## zincblende AgI
r2SCAN results
average electronic part of the relative permittivity: 4.634
directionally averaged long-wavelength refractive index: 2.153
birefringence (ne − no): 0.000
observed: electronic permittivity 4.72 (zinc blende), refractive index 2.22 (sphalerite, at 589 nm); AgI (iodyrite, P63mc): size of the birefringence 0.01 (single crystal, at 589 nm)

## InAlO3 [P63/mmc], +1% uniaxial strain along [0001], other dimensions held
r2SCAN results
average electronic part of the relative permittivity: 3.655
directionally averaged long-wavelength refractive index: 1.912
birefringence (ne − no): -0.060

## spinel CdY2S4 [Fd-3m], +1% biaxial strain in the (001) plane, other dimensions held
r²SCAN+D3(BJ) results
average electronic part of the relative permittivity: 5.485
directionally averaged long-wavelength refractive index: 2.342

## willemite-II Si3N4 [I-43d], at 8 GPa
LDA results
average electronic part of the relative permittivity: 4.645
observed: Si3N4 (phase not stated) at ambient pressure: electronic permittivity 4

## CsMgF3 [Pm-3m]
LDA results
average electronic part of the relative permittivity: 2.522
directionally averaged long-wavelength refractive index: 1.588
birefringence (ne − no): 0.000

## CaPbF4 [R-3m]
PW91 results
average electronic part of the relative permittivity: 2.818
directionally averaged long-wavelength refractive index: 1.679
birefringence (ne − no): -0.003

## La2O3 [P6/mmm], -2% biaxial strain in the (0001) plane
LDA results
average electronic part of the relative permittivity: 3.765
directionally averaged long-wavelength refractive index: 1.940
observed: unstrained La2O3 (P-3m1): electronic permittivity 4 (from refractive index squared); unstrained La2O3 (phase not stated): refractive index 1.88 (at 525 nm, approximate, for 500-550 nm)

## ordered AlAs0.875Sb0.125 [Pmm2]
PBEsol results
remark: doubtful
average electronic part of the relative permittivity: 10.03
directionally averaged long-wavelength refractive index: 3.167

## Ti2PbBaO6 [P4mm]
PBE results
average electronic part of the relative permittivity: 6.194
directionally averaged long-wavelength refractive index: 2.489
birefringence (ne − no): -0.210

## alpha-cristobalite SiO2, +2.4% biaxial strain in the (001) plane
PBEsol results
average electronic part of the relative permittivity: 2.184
directionally averaged long-wavelength refractive index: 1.478
birefringence (ne − no): -0.007
observed: unstrained SiO2 (P41212): electronic permittivity 2.2 (along c); unstrained SiO2 (α-cristobalite, P41212): refractive index 1.484 (at 589.2 nm); unstrained SiO2 (β-cristobalite (low), P41212): size of the birefringence 0.003 (at 589 nm)

## β-GaSe, +1.12% shear strain between [1-100] and [0001]
PBE+D3(BJ) results
remark: doubtful
average electronic part of the relative permittivity: 7.907
directionally averaged long-wavelength refractive index: 2.812
observed: unstrained GaSe (hexagonal, P63/mmc): electronic permittivity 7.44 (in the basal plane); unstrained GaSe (phase not stated): refractive index 2.94 (at 589 nm)

## wurtzite CdTe [P63mc]
PBE results
remark: doubtful
average electronic part of the relative permittivity: 8.966
directionally averaged long-wavelength refractive index: 2.994
observed: CdTe (F-43m): electronic permittivity 7.1, refractive index 2.75 (below the absorption edge)

## FeRuS4 [P2/m], +0.5% biaxial strain in the (010) plane
PBEsol results
remark: doubtful
average electronic part of the relative permittivity: 19.52
directionally averaged long-wavelength refractive index: 4.418

## 4H-SiC [P63mc]
PBEsol+D3(BJ) results
average electronic part of the relative permittivity: 7.221
observed: electronic permittivity 6.56 (4-layer polytype, in the basal plane, long-wavelength limit of Cauchy fit to measured indices)

## CO2 [P42/mnm]
PBEsol results
remark: doubtful
average electronic part of the relative permittivity: 8.296
directionally averaged long-wavelength refractive index: 2.880
observed: CO2 (cubic): refractive index 1.4 (at 589 nm, solid CO2)

## B1 AlN, at 3 GPa
r2SCAN results
average electronic part of the relative permittivity: 4.722
observed: AlN (P63mc) at ambient pressure: electronic permittivity 4.6